DFT results

Within optB88-vdW, a nanosheet of tin platinum sulfide (SnPt2S6) (P-31m) (1L nanosheet) is found to have an E_vac − E_VBM of 6.65 eV.
A nanosheet of hexagonal GeSb2Te4 (R-3m) (1L nanosheet) was studied in PBE+D2, where its E_vac − E_VBM equals 4.87 eV.
In the lab, GeSe (orthorhombic (GeS-type, Pnma)) shows an ionisation energy of 5.47 eV (photoemission). Within DFT-LDA, a nanosheet of alpha-GeSe (Pnma) (2 monolayers) is found to have an E_vac − E_VBM of 4.94 eV.
Within DFT (PBE), the (11-20) surface of AlBNP (P3m1) (6.3 Å film) is found to have an E_vac − E_VBM of 5.29 eV.
A (0001) film of Rb3Bi (about 12 Å thick, with Cs for the outermost Rb) was studied in DFT-LDA, where its E_vac − E_VBM equals 2.13 eV.
the In3As2Sb(100) surface (I-4m2) (film thickness 8.8 Å) was studied in HSE06 hybrid DFT, where its E_vac − E_VBM equals 5.06 eV.
A neutral Se vacancy defect (Vac_Se) (site 2 of 6) in a sheet of Bi3SbSe6 (periodic cell with 20 atoms) was studied in PBE+D4 (remark: doubtful), where its E_vac − E_VBM equals 5.33 eV.
Within r2SCAN+rVV10, the (100) surface of barium telluride (BaTe3) (P-42_1m) (film thickness 15.8 Å) is found to have an E_vac − E_VBM of 5.18 eV.
Within DFT-LDA, the (100) surface of GaAl2P3 (I-4m2) (5.8 Å film) is found to have an E_vac − E_VBM of 5.75 eV.
Within HSE06 hybrid DFT, a nanosheet of MoSTe (remark: doubtful) is found to have an E_vac − E_VBM of 6.30 eV.
When SiO2 (amorphous) is measured, the ionisation energy is 9.4 eV. Within r2SCAN+D4, the (110) surface of beta-cristobalite SiO2 (I-42d) (7.1 Å film) is found to have an E_vac − E_VBM of 8.33 eV.
Measurements on Ta3N5 (orthorhombic, Cmcm) find an ionisation energy of 6.2 eV (nanostructure, UPS). Within r2SCAN meta-GGA, the (001) surface of Ta3N5 (Cmcm) (15.5 Å film) is found to have an E_vac − E_VBM of 4.95 eV.